Q: What does r2SCAN0 give for monoclinic SrGeSe2 (Cm)?
A: The theoretical band gap is 2.61 eV.

Task: estimate the PET-OMat-S (machine-learned potential) result for monoclinic Y4Hf3ZrP4 (C2/m).
Answer: bulk modulus 102 GPa

Task: estimate the DFT-HSE06 result for monoclinic Ga4TeS3Se2 (Cm).
Answer: energy of formation -0.69 eV/atom

Task: estimate the rVV10 result for PbS2 (R-3m).
Answer: lowest optical phonon at the zone centre (negative if imaginary) -40.56 cm⁻¹

Q: What does DFT-PBEsol give for tetragonal Zn2OSe (I-42d)?
A: The lowest optical phonon at the zone centre (negative if imaginary) is 81.00 cm⁻¹.

Q: What does DFT-PBEsol give for tetragonal RbK2ReO4 (I-4)?
A: The volume is 19.2 Å³/atom.

Q: What does PET-OMat-S (machine-learned potential) give for cubic FeCu4In (F-43m) (remark: not the ground state; without LO-TO splitting)?
A: The top optical phonon is 339 cm-1.

Q: What does DFT-HSE06 give for Cr3Si (Pm-3n) (-3.6% biaxial strain in the (001) plane, other dimensions held)?
A: The density of states within about 0.2 eV of the Fermi level is 0.456 states/eV per atom, the energy relative to the unstrained cell is 69.97 meV/atom and the mean in-plane stress, positive in tension is -31.08 GPa.

Task: estimate the PET-OMat-S (machine-learned potential) result for triclinic BeCd3HgTe5 (P1).
Answer: shear modulus (Hill average) 16.55 GPa, Young's modulus (Hill average) 43.33 GPa, highest zone-centre vibration of the computed cell 401.1 cm⁻¹, energy of mixing from BeCd4Te5 and BeHg4Te5 in the I-4 structure 1.528 meV/atom, Poisson's ratio (Hill average) 0.309 and longitudinal speed of sound in a polycrystal 3.178 km/s

Task: estimate the DFT-PBEsol result for monoclinic RbVOCl4 (C2).
Answer: density 2.784 g/cm³, mean distance to the nearest neighbour 2.215 Å, lattice constant a 11.43 Å, lattice constant c 6.866 Å, β of the conventional cell 110.0 ° and mean distance from Cl to its nearest neighbour 2.258 Å

Task: estimate the DFT-PBEsol result for tetragonal NdCoSi3 (I4mm).
Answer: lowest optical phonon at the zone centre (negative if imaginary) 142.8 cm⁻¹

Q: What does DFT (LDA) give for triclinic Ag4Zn2Si2Se3S5 (P1)?
A: The theoretical band gap is 1.23 eV.

Q: What does MACE-MPA-0+D3(BJ) (machine-learned potential) give for triclinic Sn2AuI7 (P-1)?
A: The energy of formation is -0.65 eV/atom.

Q: What does DFT-PBEsol give for tetragonal gallium orthovanadate (GaVO4) (I41/a)?
A: The energy of formation is -2.05 eV/atom.

Q: What does DFT-PBEsol give for tetragonal aluminium antimonide (AlSb) (P42/mnm) (-0.5% uniaxial strain along [110])?
A: The volume is 30.8 Å³/atom.
Experimentally, unstrained AlSb (F-43m) has a volume of 28.86 Å³/atom (diffraction).

Q: What does DFT-PBEsol give for rhombohedral Sr2CoCu (R3m)?
A: The density of states within about 0.2 eV of the Fermi level is 0.802 states/eV per atom, the mean Fermi velocity is 2.202 10⁵ m/s, the spin polarisation near the Fermi level is -23.21 %, the shear modulus (Hill average) is 12.09 GPa, the Young's modulus (Hill average) is 31.48 GPa and the elastic constant C11 is 70.67 GPa.

Q: What does DFT-r2SCAN give for Ag3Pt5 (Amm2) (on the lattice of Ag3Au5)?
A: The lowest optical phonon at the zone centre (negative if imaginary) is 28.67 cm⁻¹.

Q: What does DFT-r2SCAN give for monoclinic Ba4SiGeO4Se4 (Pm)?
A: The volume is 23.6 Å³/atom.

Q: What does DFT-r2SCAN give for cubic Mg5Cd3C4 (P-43m)?
A: The hole mass (harmonic mean over directions) is 0.501 m_e and the highest zone-centre vibration of the computed cell is 476.2 cm⁻¹.

Task: estimate the rVV10 result for Hf2SnS2Se4 (P3m1).
Answer: energy of formation -1.05 eV/atom

Task: estimate the DFT-PBEsol result for MAX-phase Mo2GaC (+1% uniaxial strain along [1-100]).
Answer: volume 13.1 Å³/atom

Task: estimate the B1WC result for trigonal In3Al3Sb2As4 (P3m1).
Answer: theoretical smallest direct gap 0.999 eV

Q: What does DFT-r2SCAN give for L10 MnPd (-2.25% uniaxial strain along [110])?
A: The net moment is 0.00 μB/atom.

Task: estimate the DFT-PBEsol result for Nb6CN2 (P312).
Answer: lowest optical phonon at the zone centre (negative if imaginary) 161.9 cm⁻¹, resistivity from phonons at 300 K (in the basal plane) 23.47 μΩ cm, resistivity from phonons at 300 K (along c) 19.56 μΩ cm, electron-phonon coupling constant λ 0.285 and electrons' mean free path at 300 K 8.040 nm

Q: What does PBEsol+DMFT give for tetragonal YMn2SiP (I4mm)?
A: The largest lasting moment of a d shell in the paramagnet is 1.911 μB and the largest instantaneous moment of a d shell is 2.590 μB.

Q: What does DFT (LDA) give for CaPtNiSi2 (I-4m2)?
A: The density of states within about 0.2 eV of the Fermi level is 0.563 states/eV per atom.

Q: What does PET-MAD-S 1.6 (machine-learned potential) give for cubic lithium hexafluorotitanate (Li2TiF6) (Fm-3m) (remark: without LO-TO splitting)?
A: The top optical phonon is 664 cm-1.

Q: What does DFT-PBEsol give for tetragonal ZrSi4C5 (I-4)?
A: The mean electron mass is 0.80 m_e.

Q: What does DFT (LDA) give for TaIr (P4/mmm) (+1.5% uniaxial strain along [100])?
A: The volume is 15.4 Å³/atom.
As measured, unstrained TaIr (Pmma) has a volume of 15.47 Å³/atom (diffraction).

Q: What does DFT-PBEsol give for ZrVN2 (P-6)?
A: The bulk modulus is 255 GPa.

Q: What does DFT-PBEsol give for orthorhombic Sc2Co3Ir3B4 (Cmmm)?
A: The volume is 11.5 Å³/atom.

Task: estimate the DFT-HSE06 result for monoclinic RhPt5 (C2/m) (+3.6% uniaxial strain along [100], other dimensions held).
Answer: lowest optical phonon at the zone centre (negative if imaginary) 67.13 cm⁻¹